Calculated properties

[HSE06 hybrid DFT] indium gallium arsenide In₄GaAs₅ [Imm2]: theoretical min. direct gap = 0.494 eV [lab value: Ga0.2In0.8As (alloy, F-43m): band gap 0.51 eV (film, 300 K, direct, epitaxial single crystal on (100) GaAs, n = 1e17 to 1e18 cm-3, electroreflectance)]
[PBE0] yttrium copper telluride YCuTe₂ [P3m1], +2.4% biaxial strain in the (10-10) plane: theoretical min. direct gap = 2.687 eV
[GGA-PBEsol] Al1 B1 Ga1 N3 [P3m1]: theoretical min. direct gap = 3.229 eV
[GGA-PBEsol] anti-CdCl2-type Cs2O [R-3m]: theoretical min. direct gap = 1.553 eV [lab value: smallest direct gap 2.2 eV (powder, 4.2 K, optical absorption)]
[GGA-PBE] N2 O1 Ti1 Zr1 [Cm], +1.6% uniaxial strain along [100]: theoretical min. direct gap = 1.536 eV
[PBE0] yttrium aluminum oxide YAlO₃ [R3̄c]: theoretical min. direct gap = 7.589 eV
[revTPSS] As1 F1 Mg1 Zn1 [P6̄m2] (remark: doubtful: the gap is so narrow that the bands may be crossed or inverted): theoretical min. direct gap = 0.100 eV
[HSEsol] Cs1 Sb2 Se4 [P1̄]: theoretical min. direct gap = 1.843 eV